Calculated properties

At the HSE level, cubic MoLuRa<sub>2</sub>O<sub>6</sub> (space group Fm-3m) shows an electronic density of states near the Fermi level (within about 0.4 eV) of 0.358 states/eV per atom.
According to SG4, orthorhombic BiAuCa (space group Cmc2<sub>1</sub>) (remark: doubtful: the average over energy may be far from the value at the Fermi level itself, and can even change the other way) has an electronic density of states near the Fermi level (within about 0.4 eV) of 0.236 states/eV per atom.
According to HSE12, tetragonal CaNiN (calcium nickel nitride) (space group P4<sub>2</sub>/mmc) has an electronic density of states near the Fermi level (within about 0.4 eV) of 0.329 states/eV per atom.
At the MS1 level, cubic Ni<sub>4</sub>ScMg (space group F-43m) shows an electronic density of states near the Fermi level (within about 0.4 eV) of 0.744 states/eV per atom.
At the r²SCAN level, Mg incorporated on the Zn sublattice in monoclinic Zn<sub>2</sub>Ca<sub>3</sub>As<sub>4</sub> (space group C2/m) (1 of 8 replaced) shows an electronic density of states near the Fermi level (within about 0.4 eV) of 0.113 states/eV per atom.
At the r²SCAN level, tetragonal FeScGe (space group P4/nmm) shows an electronic density of states near the Fermi level (within about 0.4 eV) of 0.556 states/eV per atom, a spin polarization ratio near the Fermi energy of -39.66 % and a largest atomic spin magnetic moment of 2.918 μ_B. Measurements on FeScGe (P-62m) find an ordered moment of 0.53 μB (for Fe, at 4 K, by neutron diffraction, on a single crystal).
According to optB86b-vdW, Ge substituting for Nb in L12 NbRu3 (space group Pm-3m) (25% Ge) has an electronic density of states near the Fermi level (within about 0.4 eV) of 1.131 states/eV per atom.
According to optB86b-vdW, Sn substituting for Zn in Y4Au3Zn (space group P4/mmm) (1 in 4) has an electronic density of states near the Fermi level (within about 0.4 eV) of 0.741 states/eV per atom.
At the GGA-PBEsol level, neutral C in an interstitial position in tetragonal Al<sub>2</sub>Fe<sub>3</sub>Ti (space group P4/mmm) (supercell size: 24 atoms) shows an electronic density of states near the Fermi level (within about 0.4 eV) of 0.830 states/eV per atom, a spin polarization ratio near the Fermi energy of -29.21 %, a total spin magnetic moment of the cell of 3.295 μ_B and a largest atomic spin magnetic moment of 1.021 μ_B.
According to GGA-PBEsol, tetragonal CdHf<sub>5</sub>Si<sub>4</sub> (space group P4/m) (intermediate pair) has an electronic density of states near the Fermi level (within about 0.4 eV) of 0.420 states/eV per atom.
According to vdW-DF3-opt1, a neutral missing Se atom (site 8 of 8) in trigonal ordered PtSe<sub>1.6</sub>Te<sub>0.4</sub> (space group P3m1) (supercell size: 45 atoms) has an electronic density of states near the Fermi level (within about 0.4 eV) of 0.334 states/eV per atom.
At the rev-vdW-DF2 level, Na substituting for Pt in Pt2Al3 (space group P-3m1) (1 in 18) shows an electronic density of states near the Fermi level (within about 0.4 eV) of 0.205 states/eV per atom.
According to HSE, triclinic Ni<sub>2</sub>PtPdFe<sub>3</sub> (space group P-1) (remark: doubtful: the cells may be in different spin or electronic states, so their differences needn't come from the stated change) has an electronic density of states near the Fermi level (within about 0.4 eV) of 0.379 states/eV per atom, a spin polarization ratio near the Fermi energy of -45.94 % and a largest atomic spin magnetic moment of 3.345 μ_B.
According to vdW-DF2, rhombohedral Fe<sub>9</sub>Mo<sub>2</sub>Sc (space group R-3m) has an electronic density of states near the Fermi level (within about 0.4 eV) of 1.346 states/eV per atom, a spin polarization ratio near the Fermi energy of -0.62 % and a largest atomic spin magnetic moment of 1.479 μ_B.
At the GGA-PBEsol level, monoclinic La<sub>4</sub>SbAs<sub>2</sub>Te (space group P2/m) shows an electronic density of states near the Fermi level (within about 0.4 eV) of 0.316 states/eV per atom.
According to r²SCAN, TiIrSi (space group P-62m) has an electronic density of states near the Fermi level (within about 0.4 eV) of 0.579 states/eV per atom.
According to HSE, a neutral missing Mg atom in tetragonal Pd<sub>5</sub>MgTe (space group P4/mmm) (supercell size: 28 atoms) has an electronic density of states near the Fermi level (within about 0.4 eV) of 0.267 states/eV per atom.
At the BEEF-vdW level, Si incorporated on the Al sublattice in tetragonal AlPd<sub>9</sub>Ti<sub>2</sub> (space group P4/mmm) (1 of 4 replaced) shows an electronic density of states near the Fermi level (within about 0.4 eV) of 0.381 states/eV per atom.
According to r²SCAN, Si incorporated on the Mg sublattice in spinel VMg<sub>2</sub>O<sub>4</sub> (1 of 8 replaced) has an electronic density of states near the Fermi level (within about 0.4 eV) of 0.221 states/eV per atom, a spin polarization ratio near the Fermi energy of 99.99 %, a total spin magnetic moment of the cell of 6 μ_B and a largest atomic spin magnetic moment of 1.527 μ_B.
At the DFT-LDA level, Ca3Mg4Sc (space group P4/mmm) shows an electronic density of states near the Fermi level (within about 0.4 eV) of 0.920 states/eV per atom.
According to r²SCAN, a neutral missing Mg atom (site 3 of 3) in tetragonal Cu<sub>4</sub>RhMg<sub>5</sub> (space group P4/mmm) (supercell size: 40 atoms) has an electronic density of states near the Fermi level (within about 0.4 eV) of 0.316 states/eV per atom.
At the GGA-PBEsol level, trigonal TiNbTaBa<sub>3</sub>O<sub>9</sub> (space group P3m1) shows an electronic density of states near the Fermi level (within about 0.4 eV) of 0.232 states/eV per atom and an excess enthalpy over a mechanical mixture of P-3m1 Ba<sub>3</sub>Ta<sub>2</sub>TiO<sub>9</sub> and P-3m1 Ba<sub>3</sub>Nb<sub>2</sub>TiO<sub>9</sub> of -2.392 meV per atom.
At the r2SCAN+D3(BJ)-ATM level, rhombohedral Cu<sub>4</sub>Ag<sub>3</sub> (space group R-3m) shows an electronic density of states near the Fermi level (within about 0.4 eV) of 0.272 states/eV per atom.
At the SG4 level, monoclinic In<sub>2</sub>Au<sub>4</sub>Sb (space group P2<sub>1</sub>/m) shows an electronic density of states near the Fermi level (within about 0.4 eV) of 0.406 states/eV per atom.